DFT results

[r²SCAN] alpha-Ga4GeO8(20-1) slab: surface energy = 0.90 J/m²
[HSE] sinhalite (AlBMgO4): lattice thermal conductivity along a at 300 K by the Boltzmann equation in HSE06 = 8.27 W/(m K), lattice thermal conductivity along b at 300 K by the Boltzmann equation in HSE06 = 14.48 W/(m K), lattice thermal conductivity along c at 300 K by the Boltzmann equation in HSE06 = 9.37 W/(m K), free path beyond which half of the heat is carried at 300 K by the Boltzmann equation in HSE06 = 24.7 nm, mean lattice thermal conductivity with one isotope of each element at 300 K by the Boltzmann equation in HSE06 = 10.88 W/(m K), share of the heat-carrying phonons' scattering that is by four-phonon collisions at 300 K by the Boltzmann equation in HSE06 = 6.2 %
[r²SCAN+U] monoclinic silver copper iron oxide (Ag2CuFeO4) (space group P2/m, #10): volume = 12.1 Å³ per atom
[r²SCAN+U+rVV10] orthorhombic lanthanum molybdenum oxide (LaMoO3) (space group Pnma, #62): volume = 13.3 Å³ per atom
[r²SCAN] hexagonal terbium nickel germanide (TbNi6Ge4) (space group P-6m2, #187): volume = 13.5 Å³ per atom
[r²SCAN] cubic LaIn3 intermetallic (space group Pm-3m, #221): bulk modulus = 55 GPa
[r²SCAN] hexagonal yttrium palladium antimonide (Y2PdSb2) (space group P63mc, #186): energy of formation = -1.26 eV per atom
[r²SCAN+U] orthorhombic sodium copper oxide (NaCu3O2) (space group Ibam, #72), (010) surface: ionization potential = 5.00 eV
[r²SCAN] orthorhombic PdAu2Ga3 intermetallic (space group Pmc21, #26): energy of formation = -0.34 eV per atom
[HSE] tetragonal potassium terbium telluride (KTbTe4) (space group P4/nbm, #125) (remark: 4f levels left out): calculated least direct gap = 1.64 eV
[r²SCAN, with independent particles] orthorhombic RbAu3Ga2 intermetallic (space group Pnma, #62): film's extinction coefficient k at 193 nm = 1.35, film's refractive index n at 193 nm = 1.17
[r²SCAN] CuMgVO4 (space group Cmcm), (010) surface: surface energy = 0.59 J/m²
[r²SCAN+rVV10, with independent particles] Ca3Rh2Bi3 (space group P4/mmm): film's extinction coefficient k at 193 nm = 2.13, film's refractive index n at 193 nm = 1.55, thickness for an optical density of 3 at 193 nm = 51 nm
[HSE06 with independent particles] tetragonal CuGeInSe4 (space group I-4, #82), wavelength: 228: absorption coefficient at 228 nm on HSE06's bands = 90.06 per μm, electronic permittivity by independent particles on HSE06's bands = 7.27
[r²SCAN] HoMn2Si2 (space group I4/mmm): volume = 15.6 Å³ per atom [expt.: volume 15.93 Å³/atom (diffraction)]
[r²SCAN] MnFeGa2 (space group I4/mmm), (112) surface: surface energy = 1.23 J/m²
[r²SCAN+rVV10] Cs2PbO2 (space group P-1): shear modulus = 10 GPa, Young's modulus = 26 GPa
[r²SCAN] tetragonal tantalum germanide (Ta3Ge) (space group I-4, #82): net moment = 0.00 μB per atom
[r²SCAN] hexagonal gadolinium zinc nitride (GdZn3N3) (space group P63/mmc, #194): volume = 12.5 Å³ per atom
[r²SCAN] hexagonal thallium scandium nitride (TlSc4N3) (space group P63/mmc, #194), (10-10) surface: work function = 3.04 eV
[r²SCAN+rVV10] rhombohedral ordered Bi2Te2.5S0.5 (space group R-3m, #166): volume = 33.6 Å³ per atom
[r²SCAN+rVV10] orthorhombic BrF5(111) slab (space group Cmc21, #36): surface energy = 0.11 J/m²
[perturbation theory (r²SCAN)] orthorhombic tantalum platinum selenide (Ta2Pt3Se8) (space group Pbam, #55): electronic permittivity, as AMSET was given it = 11.6
[Boltzmann equation in r²SCAN+rVV10, with Ge's mass set to 118.7] Al4GeSb2Te (space group I-42m), temperature: 300, mass of: Ge, mass: 118.7: mean lattice thermal conductivity at 300 K by the Boltzmann equation in r2SCAN, with one element's mass changed = 28.57 W/(m K), lattice thermal conductivity in its best direction at 300 K by the Boltzmann equation in r2SCAN, with one element's mass changed = 29.27 W/(m K), lattice thermal conductivity in its worst direction at 300 K by the Boltzmann equation in r2SCAN, with one element's mass changed = 27.17 W/(m K), ratio of the best direction's lattice thermal conductivity to the worst's at 300 K by the Boltzmann equation in r2SCAN, with one element's mass changed = 1.08, mean lattice thermal conductivity with one isotope of each element at 300 K by the Boltzmann equation in r2SCAN, with one element's mass changed = 30.75 W/(m K), mean width of the phonons, as a share of their frequency, at 300 K by the Boltzmann equation in r2SCAN, with one element's mass changed = 0.40 %